DFT results

Compound, Symmetry, Case, experiment, Functional, Result
MoWTe4, Pmn2_1, (001) in-plane biaxial strain of -0.5%, -, PBE+D3(BJ), density of electronic states g(E) within roughly 0.4 eV on either side of the Fermi level 0.323 states/eV per atom; strain energy E_s 0.571 meV per atom; ⟨σ_∥⟩ (tension positive) -0.736 GPa
cubic NbC, -, -, "shear modulus 198 GPa (room-temperature experiment of Brown et al. 1966), Young's modulus 580 GPa, C11 620 GPa (rock salt, single crystal), C12 200 GPa (rock salt, single crystal), C44 150 GPa (rock salt, single crystal), Poisson's ratio 0.22 (experiment of Brown et al. 1966)", PET-OMat-S (machine-learned potential), polycrystalline shear modulus in the Voigt-Reuss-Hill approximation 149.9 GPa; Young's modulus (Voigt–Reuss–Hill average) 382.3 GPa; single-crystal elastic constant C11 582.1 GPa; single-crystal elastic constant C12 134.2 GPa; single-crystal elastic constant C44 114.0 GPa; Poisson's ratio ν_H in the Hill approximation 0.275